Within PBEsol+D3, BaSnF4 (space group Amm2) is found to have a heat of formation of -3.24 eV per atom.
Within hybrid DFT (HSE06), ferroelectric LiTaO3 (space group R3c) (+1.6% biaxial strain in the (10-10) plane) is found to have a computed bandgap energy of 5.31 eV. When unstrained LiTaO3 (R3c) is measured, the band gap is 4.7 eV.
Within mBEEF, MgIn2Te4 (space group I4/m) is found to have a hole effective mass m_h* harmonically averaged over directions of 0.707 m0.
ZrMoSi2 (space group P21/m) (on the lattice of ZrTiSi2) was studied in HISS, where its computed bandgap energy equals 0.00 eV.
Within DFT (PBEsol), SrCo3O4 (space group P4/mmm) is found to have a net magnetization of 0.62 μB/atom.
Ta2Si (space group I4/mcm) (-1.5% isotropic strain within the (001) plane) was studied in PET-OMAD-S (machine-learned potential) (remark: without LO-TO splitting), where its highest Γ-point phonon frequency equals 403 cm^-1.
Within CAM-B3LYP, TiSnPtS6 (space group P3m1) (+5.4% shear deformation between [1-100] and [11-20]) (remark: doubtful: the k-points may have missed a band edge, or a crossing of bands) is found to have a computed bandgap energy of 3.48 eV.
Cu2Al3 (space group P-3m1) was studied in HISS, where its computed bandgap energy equals 0.00 eV.
Within DFT (PBEsol), BaInAl2Ge (space group Imm2) is found to have a volume of 24.2 A^3/atom.
Cr3MnIn2 (space group P4mm) was studied in r2SCAN+SOC (remark: doubtful), where its net magnetization equals 2.10 μB/atom.
Within HSEsol, Mg5ZnS2Te4 (space group P3m1) (+2.4% biaxial strain in the (0001) plane) is found to have a computed bandgap energy of 2.53 eV.
Within DFT (r2SCAN), Cu2In (space group C2/c) (+1.2% biaxial strain in the (010) plane) (remark: without LO-TO splitting) is found to have a highest Γ-point phonon frequency of 200 cm^-1.
3R-MoTe2 (+3% (0001) biaxial strain, out-of-plane dimension fixed) was studied in GW (G0W0 from r2SCAN), where its computed bandgap energy equals 0.81 eV. In the lab, unstrained MoTe2 (2H hexagonal, P63/mmc) shows a band gap of 0.83 eV.
BaAg2Si2 (space group I4/mmm) (-2% biaxial strain in the (110) plane) was studied in DFT (r2SCAN), where its unit-cell parameter a equals 4.569 Å, its c lattice constant equals 10.21 Å, its ρ_calc equals 6.381 g/cm3, its average nearest-neighbor distance ⟨d_NN⟩ equals 2.681 Å, its shortest Si–neighbor distance in the first coordination shell equals 2.344 Å and its first-shell Si bond distance (max.) equals 2.669 Å.
Within DFT (r2SCAN), WMo (space group P21/m) is found to have a volume of 15.8 A^3/atom.
Within GFN1-xTB (tight binding), AgBr3 (space group R-3m) is found to have a lowest Γ-point phonon frequency excluding acoustic modes (imaginary reported as negative) of 60.17 cm^-1.